Calculated properties

With DFT-PBE, we obtain for CoFeNi2Pd2Pt2 (Pmmm) (periodic 1/1 multilayer) a density of states within about 0.4 eV of the Fermi energy of 1.169 states/eV per atom, a spin polarisation near the Fermi level of -59.49 % and a largest on-site spin moment of 3.197 μB.
With GFN1-xTB (tight binding), we obtain for cubic GaP a GH of 39.30 GPa, a VRH-averaged elastic modulus E of 99.01 GPa, a C11 of 105.3 GPa, a C12 of 50.27 GPa, a C44 of 49.90 GPa and a Hill-averaged Poisson ratio of 0.260. Measurements on it find a shear modulus of 56 GPa (polycrystal, 298 K), a Young's modulus of 140 GPa, a C11 of 141.2 GPa (cubic ZnS structure), a C12 of 65.2 GPa (zinc blende), a C44 of 70.33 GPa (single crystal, 300 K) and a Poisson's ratio of 0.31 (single crystal).
Calculations on a two-dimensional structure of STaTe (parallel-stacked bilayer, S on top of Ta) with PBE+D3(BJ) (remark: doubtful) yield a WF of 4.2 eV.
Calculations on BNi (Cmcm) with DFT-PBEsol yield an average volume per atom of 8 Å³ per atom. In experiments on it, the volume is 8.02 Å³/atom (diffraction).
Calculations on GeMgO3 (Cm) with DFT-PBEsol yield a mean nearest-neighbour (NN) distance of germanium for a coordination number of 4 of 1.847 Å.
Calculations on GeSSe (P3m1) with r2SCAN+D3(BJ) yield a C44 of 9.60 GPa, a maximum phonon frequency at Γ (simulation cell) of 364.8 cm^-1 and a Hill-averaged Poisson ratio of 0.241.
With DFT-r2SCAN, we obtain for C2CsKPt (P2/m) (periodic 1/1 multilayer) an average volume per atom of 27 Å³ per atom.
Calculations on a two-dimensional structure of GaInSeTe (180°-twisted bilayer, Te-on-In stacking) with PBE+D3(BJ) yield an adhesion energy between the two layers of 0.296 J m⁻².
With DFT-r2SCAN, we obtain for CNTi2W2 (Imm2) a theoretical density of 10.86 g/cm^3, an average distance from each atom to its closest neighbor of 2.055 Å, a unit-cell parameter a of 4.187 Å, a unit-cell parameter b of 4.291 Å, a lattice parameter c of 8.333 Å and a mean nearest-neighbour (NN) distance of tungsten for a coordination number of 3 of 2.101 Å.
Calculations on AlInN4Sc2 (I-4m2) (periodic 1/1 multilayer) with DFT-PBEsol yield a theoretical density of 5.448 g/cm^3, an average distance from each atom to its closest neighbor of 2.130 Å, a unit-cell parameter a of 4.479 Å, a lattice parameter c of 8.743 Å, a mean nearest-neighbour (NN) distance of indium for a coordination number of 6 of 2.242 Å and a mean nearest-neighbour (NN) distance of aluminum for a coordination number of 6 of 2.179 Å.
With DFT-PBEsol, we obtain for TaNbW4 (Cmmm) (1 + 1 superlattice) a theoretical density of 17.22 g/cm^3, an average distance from each atom to its closest neighbor of 2.725 Å, a unit-cell parameter a of 3.179 Å, a unit-cell parameter b of 4.523 Å, a lattice parameter c of 13.53 Å and a mean nearest-neighbour (NN) distance of tantalum for a coordination number of 8 of 2.775 Å.
Calculations on Al2AsIn2P2Sb (Pmm2) (periodic 2/2 multilayer) with DFT (LDA) yield a calculated bandgap energy of 0.3 eV.
With PBE+D3(BJ), we obtain for HfSSeTe2Zr (Pm) (periodic 2/2 multilayer) a mean nearest-neighbour (NN) distance of selenium for a coordination number of 3 of 2.660 Å and a mean nearest-neighbour (NN) distance of sulfur for a coordination number of 3 of 2.540 Å.
Calculations on AlCaIn (P-4m2) (periodic 2/2 multilayer) with DFT-r2SCAN yield an average volume per atom of 24 Å³ per atom.
With DFT-PBE, we obtain for AgCo2Pd (P-6m2) (periodic 2/2 multilayer) a theoretical density of 9.871 g/cm^3, an average distance from each atom to its closest neighbor of 2.654 Å, a unit-cell parameter a of 2.706 Å, a lattice parameter c of 17.63 Å, a mean nearest-neighbour (NN) distance of silver for a coordination number of 12 of 2.740 Å and a mean nearest-neighbour (NN) distance of palladium for a coordination number of 12 of 2.667 Å.
Calculations on I3PbTl (Cmcm) with HSE06@PBE yield a calculated bandgap energy of 2.7 eV. Measurements on it find a band gap of 2.3 eV.
With rSCAN, we obtain for Pt2SSeTe2 (P3m1) (periodic 1/1 multilayer) a density of states within about 0.4 eV of the Fermi energy of 0.260 states/eV per atom.
With r2SCAN+D3(BJ), we obtain for a two-dimensional structure of BiSbSe2Te an ionization energy of 5.8 eV.
Calculations on a sheet of SnBiSbTe4 (two layers, turned 180°, Te over Bi) with DFT (LDA) (remark: doubtful) yield an ionization energy of 5.1 eV.
With PET-OMAD-S+D3(BJ) (machine-learned potential), we obtain for Cd3SSe2TeZn (Pm) (periodic 3/3 multilayer) an average volume per atom of 26 Å³ per atom.
With PET-MAD-S 1.6 (machine-learned potential), we obtain for Br6Cs2GeSn (P4/mmm) (periodic 1/1 multilayer) a ΔHf of -1.4 eV/atom.
With DFT-PBEsol, we obtain for Ba2BrF2I (P4mm) (periodic 1/1 multilayer) an average volume per atom of 27 Å³ per atom.
Calculations on HfN4Ta2Ti (Pmm2) (periodic 2/2 multilayer) with DFT-PBE yield an average volume per atom of 11 Å³ per atom.
Calculations on Mg2STe (R3m) with PBEsol+D3 yield an average electron effective mass of 0.22 mₑ.
With DFT-PBEsol, we obtain for CdHg2PbSe4 (P3m1) (periodic 1/1 multilayer) an average volume per atom of 31 Å³ per atom.
With DFT (LDA), we obtain for hcp Au (P63/mmc) (remark: doubtful) a density of states within about 0.4 eV of the Fermi energy of 0.305 states/eV per atom.
With PBE+D3(BJ), we obtain for a two-dimensional structure of S2Sn an ionization energy of 6.8 eV.
With DFT-PBE, we obtain for AlGaInN3 (Pmm2) (periodic 1/1 multilayer) a mean nearest-neighbour (NN) distance of aluminum for a coordination number of 4 of 1.920 Å.
With PET-OMat-S (machine-learned potential), we obtain for Pt2NiPdGe4 (Pm) (1 + 1 superlattice) an average volume per atom of 16 Å³ per atom.
Calculations on Li2AgSb (F-43m) with DFT-r2SCAN yield an average volume per atom of 18 Å³ per atom. Measurements on it find a volume of 17.83 Å³/atom (diffraction).
With DFT-r2SCAN, we obtain for NaO3Ta (Amm2) (remark: doubtful) a harmonic average of the effective mass of holes over crystal directions of 1.589 mₑ.
Calculations on ordered Si0.375Ge0.375Sn0.25 (Pc) (periodic 2/2 multilayer) with MACE-MPA-0 (machine-learned potential) yield an average volume per atom of 25 Å³ per atom.